1. cubic platinum tin telluride (PtSn15Te16) (space group Im-3m): r2SCAN+rVV10 ΔE_f -0.2 eV atom⁻¹
2. GaGeTe (space group R-3m), (0001) surface: r²SCAN surface energy σ 0.0 J/m^2
3. (110)-oriented inverse Heusler Mn2CoSi surface: r²SCAN E_vac − E_F 4.6 eV
4. tetragonal strontium chromium fluoride (SrCrF4) (space group I4/mcm), ion: F, by: vacancy, directions: 1: a learned potential (on structures that it relaxed and DFT didn't) E_m(V_F) along the lowest-barrier path (MLIP) 0.366 eV
5. tetragonal vanadium silicide (V3Si2) (space group P4/mbm): PBEsol mass per unit volume 5.42 g/cm³, decomposition energy ΔE_d (compound minus competing phases) 87 meV atom⁻¹, density of states at the Fermi level 0.98 per eV per atom
6. orthorhombic ZrNiIr intermetallic (space group Imma): r²SCAN surface energy γ of the lowest-energy face in its most stable termination 2.16 J/m^2
7. Hf7MoO16 (space group P1): r²SCAN mass per unit volume 10.04 g/cm³, decomposition energy ΔE_d (compound minus competing phases) 51 meV atom⁻¹, cohesive energy of the solid 7.52 eV atom⁻¹
8. Ti2V2C3 (space group C2/m), (201) surface: r2SCAN+rVV10 surface energy σ 2.8 J/m^2
9. tetragonal lithium nickel niobium oxide (LiNiNbO4) (space group P4322): r2SCAN+U (remark: the magnetic order is undecided) largest site-resolved magnetic moment 1.70 Bohr magnetons, μ_0M_s 0.31 T, energetic preference for ferromagnetism over the lowest-lying alternative ordering 0.0 meV per magnetic atom
10. triclinic palladium selenide (Pd13Se2) (space group P-1), (010) surface plane, slab: large: RPBE RPBE adsorption energy of S -1.50 eV
11. triclinic Ga7 H1 Mg5 O16 (space group P1), spin-restricted: r²SCAN ΔE_f -2.3 eV atom⁻¹
12. orthorhombic ordered ZnTe0.25Se0.75 (space group Pmm2): DD-RSH-CAM with spin-orbit coupling theoretical energy gap 2.4 eV
13. Zr3SiN2 (space group P63/mmc): r²SCAN total magnetic moment per atom 0.0 μB/atom
14. monoclinic As1 Cs1 Se2 (space group P21/c): DD-RSH-CAM with spin-orbit coupling theoretical energy gap 2.9 eV
15. anti-rutile Ti2N: r²SCAN mass per unit volume 4.95 g/cm³, decomposition energy ΔE_d (compound minus competing phases) -50 meV atom⁻¹, cohesive energy of the solid 6.18 eV atom⁻¹, density of states at the Fermi level 0.45 per eV per atom [experiment: density = 4.913 g/cm³ (X-ray density)]
16. Y3Pd4Al7 (space group C2/m), no spin: r2SCAN+rVV10 ΔE_f -0.8 eV atom⁻¹
17. (010)-oriented monoclinic O12 P2 S1 Sc1 Ta1 surface (space group Cc): r²SCAN ionization energy 8.1 eV
18. β-Si3N4 (space group P63/m), interstitial Ga: r²SCAN E_b of one added Ga atom -5.20 eV, V(host + one Ga atom) − V(host) 5.1 Å^3, change in total cell magnetisation on addition of one gallium atom 1 Bohr magnetons
19. rhombohedral copper tin phosphide (Cu4SnP10) (space group R3m), neutral vacancy on the Cu sublattice, Cu-rich: r²SCAN E_f 1.5 eV
20. tetragonal Nb5Al3 intermetallic (space group I4/mcm): r2SCAN+rVV10 volume 17 Å³/atom
21. NaPd2 (space group Fd-3m), (111) surface: r²SCAN E_vac − E_F 3.2 eV
22. orthorhombic titanium nickel germanide (TiNiGe) (space group Pnma), (210) surface plane: RPBE RPBE adsorption energy of N -0.71 eV, RPBE adsorption energy of O -0.93 eV, RPBE adsorption energy difference E_ads(N) − E_ads(O) 0.22 eV
23. monoclinic calcium zinc tantalum oxide (Ca7ZnTa32O88) (space group C2): r²SCAN ΔE_f -3.2 eV atom⁻¹
24. monoclinic In2 Na2 S6 Si1 (space group Cc): r²SCAN volume 25 Å³/atom [experiment: volume = 24.43 Å³/atom (293 K, diffraction)]